Calculated properties

r²SCAN+D3(BJ) predicts that cubic zirconium ditelluride [Pa$\bar{3}$] has an elastic-constant Debye temperature T$_{D}$ of 213.3 K. SevenNet-0 (machine-learned potential) predicts that monoclinic SnSi$_{7}$C$_{8}$ [Pm] has an elastic-constant Debye temperature T$_{D}$ of 803.5 K. GGA-PBE gives rhombohedral TiZn$_{2}$GeO$_{6}$ [R3] an elastic-constant Debye temperature T$_{D}$ of 587.1 K. DFT-LDA predicts that tetragonal Cd$_{2}$SeTe [P4/mmm] (at a pressure of 1.5 GPa) has an elastic-constant Debye temperature T$_{D}$ of 238.0 K. PET-OMAD-S (machine-learned potential) predicts that hexagonal Al$_{3}$Ir [P$\bar{6}$m2] has an elastic-constant Debye temperature T$_{D}$ of 296.4 K. GFN1-xTB (tight binding) gives monoclinic AlGa$_{3}$SbAs$_{3}$ [Pm] an elastic-constant Debye temperature T$_{D}$ of 265.4 K. r²SCAN gives tetragonal AlZrC$_{2}$ [P4/mmm] an elastic-constant Debye temperature T$_{D}$ of 675.3 K. non-SCC DFTB (tight binding) gives rhombohedral carbon [R$\bar{3}$] an elastic-constant Debye temperature T$_{D}$ of 1989 K. In experiments on C (diamond, Fd-3m), the Debye temperature is 1860 K (approximate value). EAM (force field) gives L12 titanium trialuminide an elastic-constant Debye temperature T$_{D}$ of 552.9 K. When TiAl3 (I4/mmm) is measured, the Debye temperature is 681 K (single crystal, 295 K, from elastic constants, ultrasonic velocities). GGA-PBEsol gives In2Ga2SbAs3 [Pm] (remark: doubtful) an elastic-constant Debye temperature T$_{D}$ of 255.1 K. GGA-PBEsol predicts that Pb2SnTiO6 [P4mm] (remark: doubtful) has an elastic-constant Debye temperature T$_{D}$ of 355.2 K. GGA-PBEsol predicts that orthorhombic FeSbI [Pmn2$_{1}$] has an elastic-constant Debye temperature T$_{D}$ of 331.2 K.